DFT results

With HSE06, we obtain for Fe3AlN4 [P-43m] a calculated smallest valence-to-conduction band separation at the same k-point of 2.67 eV.

Calculations on La4O5 [P-3m1] with r2SCAN yield a crystal density of 6.43 g/cm^3, an energy above the lowest-energy combination of other phases of 13 meV/atom, an E_coh per atom of 6.72 eV/atom and a N(EF) of 0.07 per eV per atom.

Calculations on Sr3O2 [Fddd] with r2SCAN yield a calculated energy band gap of 0.00 eV.

Calculations on Ag2TaXeF11 [C2/c] with HSE06 yield a calculated energy band gap of 1.27 eV.

With r2SCAN, we obtain for TlNbF6 [Fm-3m] a modulus of elasticity in shear of 3.8 GPa and a Young's modulus E of 10.5 GPa.

With r2SCAN, we obtain for Mo7C2 [Cmc2_1] an enthalpy of formation of 0.01 eV/atom.

With r2SCAN, we obtain for Rb3LuNb2O8 [P-3m1] a crystal density of 4.80 g/cm^3, an energy above the lowest-energy combination of other phases of -3 meV/atom and an E_coh per atom of 5.82 eV/atom.

With rev-vdW-DF2, we obtain for NO2 [P1] an atomic volume of 13.1 Å3/atom. When NO2 (P21/c) is measured, the volume is 13.54 Å³/atom (228 K, diffraction).

With r2SCAN+rVV10, we obtain for the (11-23) face of Pb2PoS [R-3m] a γ_surf of 0.43 J/m2.

With r2SCAN, we obtain for LiInF4 [P2/c] an enthalpy of formation of -2.93 eV/atom.

With classical Monte Carlo in a field (on HSE06's couplings and r2SCAN+U's moments), we obtain for NiFe2TaO6 [P1] a peak magnitude of ΔSM per unit volume for μ₀ΔH = 5 T of 48 mJ/(cm³ K) and a peak magnitude of ΔSM for μ₀ΔH = 5 T of 6.9 J/(kg K).

Calculations on BiMnRhSe4 [P2_1/m] with r2SCAN+rVV10 yield a net magnetization of 0.00 μB per atom.

Calculations on NiIr7 [Fm-3m] with r2SCAN yield a calculated energy band gap of 0.00 eV.

Calculations on Sn2GeAs4 [C2/m] (without spin polarization) with r2SCAN+rVV10 yield a crystal density of 5.20 g/cm^3 and an E_coh per atom of 3.34 eV/atom.

Calculations on Cs13Fe17O32 [I-4] with r2SCAN+U yield a largest local moment of 3.83 μB and a saturation magnetization of 0.85 T.

With r2SCAN+U, we obtain for Cu2BeO3 [P-4m2] a crystal density of 5.59 g/cm^3 and an energy above the lowest-energy combination of other phases of 792 meV/atom.

With r2SCAN+rVV10, we obtain for SiSeF8 [P3] a net magnetization of 0.00 μB per atom.

With r2SCAN+rVV10, we obtain for Au4S [P-1] an atomic volume of 19.2 Å3/atom.

With r2SCAN+U, we obtain for SrFeMoO4 [Pmc21] a net magnetization of 0.29 μB per atom.

With r2SCANh, we obtain for Li8TiTc12N24 [P2] a calculated energy band gap of 0.51 eV.

With r2SCAN+U, we obtain for NbW3O8 [Imm2] a net magnetization of 0.00 μB per atom.

Calculations on LiZn2GaSe4 [I-42m] with r2SCAN+rVV10 yield a net magnetization of 0.00 μB per atom.

With r2SCAN+rVV10, we obtain for Ru2O5 [C2/c] a net magnetization of 0.00 μB per atom.

With r2SCAN+U, we obtain for KCuNiF6 [Pnma] a net magnetization of 0.00 μB per atom.